First-principles data

Task: estimate the CHGNet 0.3.0 (machine-learned potential) result for As$_{3}$BiGa$_{4}$ (Pmm2).
Answer: lowest ω$_{opt}$(Γ) (< 0 if imaginary) 31.03 cm-1

Q: What does DFT-PBE give for Ga3AlN4 (P-43m) (-1% uniaxial strain along [111])?
A: The volume per atom is 11.4 Å³ per atom.

Q: What does HSEsol give for ordered In$_{0.5}$Al$_{0.5}$BN$_{2}$ (P3m1)?
A: The calculated min. direct gap is 1.990 eV.

Q: What does DFT (LDA) give for V3B4 (Immm) (+1.6% biaxial strain in the (001) plane)?
A: The near-Fermi-level density of states (DOS, window half-width ≈ 0.2 eV) is 0.407 states/eV per atom, the E$_{strain}$ is 9.264 meV/atom and the average in-plane normal stress (+ tensile, − compressive) is 10.86 GPa.

Q: What does PBE+D3(BJ) give for ZrTe2 (P-3m1) (+1.5% biaxial strain in the (0001) plane) (remark: without LO-TO splitting)?
A: The top zone-centre optical mode is 220 cm-1.

Task: estimate the DFT (LDA) result for theta-aluminum oxide (shear strain of +1.5% between the [010] and [100] directions).
Answer: ⟨d$_{NN}$⟩ 1.782 angstrom, d$_{min}$(O–first shell) 1.754 angstrom and longest O–neighbour distance in the first coordination sphere 1.989 angstrom

Q: What does HSE06@PBE give for Sr2GaTaO6 (I4/m)?
A: The calculated energy band gap is 6.02 eV.

Q: What does DFT-PBE give for TaIrSi2 (Pmn21) (-3% biaxial strain in the (001) plane)?
A: The volume per atom is 14.1 Å³ per atom.

Task: estimate the DFT-PBEsol result for Cu$_{2}$NiZn (P4/mmm) (pressurized to 4.5 GPa).
Answer: (V − V$_{0}$)/V$_{0}$ -2.487 %

Q: What does PET-OMat-S (machine-learned potential) give for alpha-cesium lead triiodide?
A: The volume per atom is 52.3 Å³ per atom.
Experimentally, CsPbI3 (Pnma) has a volume of 44.51 Å³/atom (295 K, diffraction).

Q: What does DFT-PBEsol give for ordered Sn$_{0.5}$Ge$_{0.5}$O$_{2}$ (P2$_{1}$/c) (+0.5% (001) biaxial strain)?
A: The longest Ge–neighbour distance in the first coordination sphere is 1.965 angstrom and the out-of-plane strain normal to (001) is -0.367 %.

Q: What does DFT-PBEsol give for Co3Pd (Imm2) (spins ferromagnetic)?
A: The near-Fermi-level density of states (DOS, window half-width ≈ 0.4 eV) is 1.009 states/eV per atom, the spin polarization around the Fermi energy is -69.17 % and the maximum site-projected spin moment is 1.827 μ_B.

Task: estimate the DFT-PBE result for N$_{3}$Nb$_{2}$Ti (P$\bar{3}$m1) (keeping the ZrNb$_{2}$N$_{3}$ lattice).
Answer: near-Fermi-level density of states (DOS, window half-width ≈ 0.2 eV) 0.496 states/eV per atom

Q: What does rev-vdW-DF2 give for ordered GeS$_{0.125}$Se$_{0.875}$ (Cm) (uniaxial strain ε = -2.25% along [010])?
A: The m$_{e}$* is 0.24 mₑ.

Task: estimate the DFT-PBEsol result for HLi$_{4}$P (I4$_{1}$/a) (remark: without LO-TO splitting).
Answer: top zone-centre optical mode 918 cm-1

Task: estimate the PW91 result for BrCd$_{4}$PTe$_{2}$ (Pmm2).
Answer: bulk modulus B$_{0}$ 30 GPa

Task: estimate the rSCAN result for ZrGa2 (Fddd).
Answer: near-Fermi-level density of states (DOS, window half-width ≈ 0.2 eV) 0.673 states/eV per atom

Task: estimate the DFT-PBEsol result for ZrGeO4 (Cmmm).
Answer: m$_{e}$* 0.33 mₑ

Q: What does DFT (r2SCAN) give for WC-type hafnium mononitride?
A: The electronic DOS g(E$_{F}$) is 0.868 states/eV per atom and the ΔE (vs. P63/mmc phase) is 389.0 meV/atom.

Task: estimate the DFT (r2SCAN) result for IrPt (R$\bar{3}$m) (+3% equibiaxial strain in (10$\bar{1}$0), other strain components zero).
Answer: lowest ω$_{opt}$(Γ) (< 0 if imaginary) 91.95 cm-1

Q: What does PBE0 give for BiScO3 (P3m1)?
A: The calculated min. direct gap is 3.006 eV.

Task: estimate the SCAN result for TaTi (P4/mmm).
Answer: near-Fermi-level density of states (DOS, window half-width ≈ 0.2 eV) 1.378 states/eV per atom

Q: What does DFT-PBE give for Hf$_{2}$NbO$_{6}$ (P$\bar{3}$m1) (uniaxial strain ε = -3.6% along [0001])?
A: The E$_{strain}$ is 7.447 meV/atom and the tension-positive uniaxial stress is -5.814 GPa.

Q: What does HSE06@PBE give for MgZn3S4 (P3m1)?
A: The calculated min. direct gap is 3.517 eV.
Experimentally, Zn0.75Mg0.25S (alloy, P63mc) has a band gap of 3.95 eV (film, 300 K, optical transmission).

Task: estimate the PET-OMat-S (machine-learned potential) result for AlGaInN$_{3}$ (P3m1).
Answer: c$_{44}$ 72.23 GPa

Task: estimate the PET-OMat-S (machine-learned potential) result for AlGa$_{2}$N$_{3}$ (P3m1).
Answer: volume per atom 11.4 Å³ per atom

Task: estimate the vdW-DF-cx result for In3AlP4 (Cm) (-2.4% uniaxial strain along [001]).
Answer: E$_{strain}$ 3.981 meV/atom and tension-positive uniaxial stress -2.120 GPa

Q: What does DFT-PBEsol give for ordered Mg$_{0.5}$Zn$_{0.5}$O (R$\bar{3}$m) (-4.5% equibiaxial strain in (0001), other strain components zero)?
A: The static k value is 11.7.

Q: What does rev-vdW-DF2 give for MoTe$_{4}$Zr (P$\bar{6}$m2)?
A: The volume per atom is 27.5 Å³ per atom.

Q: What does PET-MAD-S 1.6 (machine-learned potential) give for Al$_{2}$As$_{3}$B (P3m1)?
A: The volume per atom is 19.9 Å³ per atom.

Task: estimate the PBE0@PBE result for As$_{2}$CaGa$_{2}$ (P2$_{1}$/c) (keeping the BaGa$_{2}$As$_{2}$ lattice).
Answer: calculated min. direct gap 2.239 eV

Q: What does DFT (r2SCAN) give for Na2NiAlF7 (Imma) (remark: doubtful)?
A: The m$_{e}$* is 5.06 mₑ.